First-principles data

| compound | space group | system | functional | remark | result | experimental value |
|---|---|---|---|---|---|---|
| Nb2WVO8 | Cmmm | - | HSE06 | not the ground state | near-Fermi-level density of states (DOS, window half-width ≈ 0.4 eV) 0.098 states/eV per atom; electron spin polarization in an energy window around EF 7.35 % | - |
| Ba3Ta2CrO9 | P-3m1 | -1% uniaxial strain along [0001] | PBEsol | - | near-Fermi-level density of states (DOS, window half-width ≈ 0.4 eV) 0.131 states/eV per atom; electron spin polarization in an energy window around EF -78.86 %; maximum atom-resolved spin moment 2.044 μ_B; strain energy 1.025 meV atom⁻¹; tension-positive uniaxial stress -2.569 GPa | - |
| Sr2NiTaO6 | Fm-3m | ferromagnetic order | LDA+U | - | near-Fermi-level density of states (DOS, window half-width ≈ 0.4 eV) 0.280 states/eV per atom; electron spin polarization in an energy window around EF 54.80 %; maximum atom-resolved spin moment 1.395 μ_B | - |
| Mg2OsGa3 | R-3m | - | PBEsol | - | near-Fermi-level density of states (DOS, window half-width ≈ 0.4 eV) 0.386 states/eV per atom; G_Hill 64.94 GPa; Hill-averaged Young's modulus 163.0 GPa; elastic tensor component C11 167.6 GPa; elastic tensor component C12 60.21 GPa; elastic tensor component C13 76.44 GPa | - |
| Rh7Co | I4/mmm | - | HSE06 | - | near-Fermi-level density of states (DOS, window half-width ≈ 0.4 eV) 0.742 states/eV per atom; maximum atom-resolved spin moment 2.484 μ_B | - |
| Ti8CoIr | P2_1/m | - | LAK | - | near-Fermi-level density of states (DOS, window half-width ≈ 0.4 eV) 1.116 states/eV per atom | - |
| Ti4BC | Imma | 4 GPa | r2SCAN | - | near-Fermi-level density of states (DOS, window half-width ≈ 0.4 eV) 0.626 states/eV per atom | - |
| WSnSSe2Te | P3m1 | - | LDA | - | near-Fermi-level density of states (DOS, window half-width ≈ 0.4 eV) 0.240 states/eV per atom | - |
| Mg4Zn2STe5 | P3m1 | using the Mg4Sn2STe5 cell parameters | HSE03+SOC | - | near-Fermi-level density of states (DOS, window half-width ≈ 0.4 eV) 0.119 states/eV per atom | - |
| RuCo2IrRh2Al6 | Pmm2 | Pmm2 atomic arrangement with 17% mixed pairs | r2SCAN | - | near-Fermi-level density of states (DOS, window half-width ≈ 0.4 eV) 0.246 states/eV per atom; electron spin polarization in an energy window around EF 8.08 %; maximum atom-resolved spin moment 0.619 μ_B; E_rel (reference: Pmm2 ordering, 33% unlike pairs) -7.535 meV atom⁻¹ | - |
| La3Cr2N6 | I4/mmm | spins alternating (100) planes | MS-PBEl | - | near-Fermi-level density of states (DOS, window half-width ≈ 0.4 eV) 0.458 states/eV per atom | - |
| SnNb3Se6Te2 | P3m1 | at 4.5 GPa | mBEEF | - | near-Fermi-level density of states (DOS, window half-width ≈ 0.4 eV) 0.548 states/eV per atom | - |
| MgV2O4 | Cmcm | ferromagnetic order | PBEsol | - | near-Fermi-level density of states (DOS, window half-width ≈ 0.4 eV) 0.607 states/eV per atom; electron spin polarization in an energy window around EF 73.90 %; maximum atom-resolved spin moment 1.252 μ_B | MgV2O4 (tetragonally distorted spinel, I-4m2): ordered moment = 0.47 μB (for V, neutron diffraction) |
| TaMoNiAl9 | R3 | 20 GPa | PBEsol | - | near-Fermi-level density of states (DOS, window half-width ≈ 0.4 eV) 0.417 states/eV per atom | - |
| Sn5Se5S | Cm | - | r2SCAN | - | near-Fermi-level density of states (DOS, window half-width ≈ 0.4 eV) 0.362 states/eV per atom | - |
| BaMg6Ag4 | P-6m2 | strained +4.5% in shear between [11-20] and [0001] | vdW-DF-cx | - | near-Fermi-level density of states (DOS, window half-width ≈ 0.4 eV) 0.530 states/eV per atom; strain energy 2.416 meV atom⁻¹; τ 0.870 GPa | - |
| Ta4W3Ru | C2/m | - | r2SCAN | - | near-Fermi-level density of states (DOS, window half-width ≈ 0.4 eV) 0.463 states/eV per atom; total energy with respect to the Pmmm-ordered phase -0.204 meV atom⁻¹ | - |
| PtPd3Fe4 | I4/mmm | opposite spins on successive (100) layers | rMS-RPBEl | - | near-Fermi-level density of states (DOS, window half-width ≈ 0.4 eV) 0.916 states/eV per atom; maximum atom-resolved spin moment 2.952 μ_B | - |
| HfTa3C2 | C2/m | - | SCAN | - | near-Fermi-level density of states (DOS, window half-width ≈ 0.4 eV) 0.466 states/eV per atom | - |
| Fe6GaAl5 | Cmmm | spin-unpolarized | r2SCAN | - | near-Fermi-level density of states (DOS, window half-width ≈ 0.4 eV) 1.342 states/eV per atom | - |
| Ni6Au2SnPb11 | Pm | - | HSE12 | - | near-Fermi-level density of states (DOS, window half-width ≈ 0.4 eV) 0.347 states/eV per atom | - |
| Ti5TaCo6 | Cmmm | - | BEEF-vdW | - | near-Fermi-level density of states (DOS, window half-width ≈ 0.4 eV) 1.083 states/eV per atom; electron spin polarization in an energy window around EF 27.40 %; maximum atom-resolved spin moment 1.085 μ_B | - |
| TiHfSn2S8 | P2/m | using the TiVSn2S8 cell parameters | BEEF-vdW | - | near-Fermi-level density of states (DOS, window half-width ≈ 0.4 eV) 0.166 states/eV per atom | - |
| HfTaNb2O8 | C2/m | - | r2SCAN | - | near-Fermi-level density of states (DOS, window half-width ≈ 0.4 eV) 0.501 states/eV per atom | - |
| Co6TiSi4 | P-6m2 | 2 GPa | WC | - | near-Fermi-level density of states (DOS, window half-width ≈ 0.4 eV) 0.739 states/eV per atom | - |
| W3GaC2 | P6_3/mmc | - | GAM | - | near-Fermi-level density of states (DOS, window half-width ≈ 0.4 eV) 0.589 states/eV per atom | - |
| Sn3SSe3Te2 | P3m1 | P3m1 atomic arrangement with 0% mixed pairs | r2SCAN+rVV10 | - | near-Fermi-level density of states (DOS, window half-width ≈ 0.4 eV) 0.215 states/eV per atom | - |
| Ru4NiPt3Al8 | I4/mmm | - | AM05 | - | near-Fermi-level density of states (DOS, window half-width ≈ 0.4 eV) 0.220 states/eV per atom | - |
| C12H8N2Te4 | P-1 | ε_biax = -1% in the (001) plane | rVV10 | - | near-Fermi-level density of states (DOS, window half-width ≈ 0.4 eV) 0.103 states/eV per atom; strain energy 0.390 meV atom⁻¹; mean biaxial stress (tension positive) -0.341 GPa | - |
| TiMo3Se6Te2 | Imm2 | - | TASK | - | near-Fermi-level density of states (DOS, window half-width ≈ 0.4 eV) 0.425 states/eV per atom | - |
| TiMo2Co | Imm2 | spins 90° spiral | PBEsol | - | near-Fermi-level density of states (DOS, window half-width ≈ 0.4 eV) 1.010 states/eV per atom; maximum atom-resolved spin moment 1.007 μ_B; ΔE with respect to the parallel-spin start -3.154 meV per Co atom | - |
| MgPd2Zn | P4/mmm | P4/mmm atomic arrangement with 33% mixed pairs | r2SCAN+SOC | doubtful: the k-mesh, or the interpolation on it, may be too coarse | near-Fermi-level density of states (DOS, window half-width ≈ 0.4 eV) 0.331 states/eV per atom | - |